C16 Zr2Ni in I4/mcm, tetragonal by BEEF-vdW -> E_f -0.33 eV per atom [measured: formation enthalpy -93.5 kJ/mol (by direct synthesis calorimetry)]
MgFe2O4 in Imma by HSE06+D3 (remark: D3 may have made this false; in the model cell's axes, which needn't be the real crystal's) -> c11 325 GPa, c12 111 GPa, c13 146 GPa, c33 282 GPa, c44 104 GPa, c66 64.8 GPa